{"compound": "ZnSiN2(11-20) slab", "space_group": "R3m", "system": "9.2 Å film", "method": "HSE06@PBE", "theoretical smallest valence-to-conduction band gap at the same k-point [eV]": 2.573}
{"compound": "HfCl4", "space_group": "P2/c", "method": "PBE+D3(BJ)", "mean atomic volume [Å3/atom]": 27, "lab value": "volume = 27.35 Å³/atom (diffraction)"}
{"compound": "body-centered tetragonal ZnO(100) slab", "system": "11.0 Å film", "method": "HSE06@PBE", "theoretical bandgap [eV]": 2.8, "lab value": "bulk ZnO (phase not stated): band gap = 3.37 eV (direct, bulk, approximate)"}
{"compound": "Li2GeO3(100) slab", "space_group": "Cmc21", "system": "14.5 Å film", "method": "HSE06@PBE", "electron affinity χ [eV]": 1.9}
{"compound": "Ti2CO2(100) slab", "space_group": "I-4m2", "system": "8.2 Å film", "method": "DFT (LDA)", "E_vac − E_VBM [eV]": 4.3}
{"compound": "LiAlBr4", "space_group": "Cmmm", "method": "HSE06@PBE", "theoretical bandgap [eV]": 3.7}
{"compound": "Ga3N2As(100) slab", "space_group": "I-4m2", "system": "5.3 Å film", "method": "DFT-PBE", "E_surf [J/m2]": 0.9}
{"compound": "Li2VAlO4", "space_group": "Pmmn", "method": "DFT-PBEsol", "lowest optical phonon frequency at Γ (imaginary shown as negative) [cm⁻¹]": 101.1}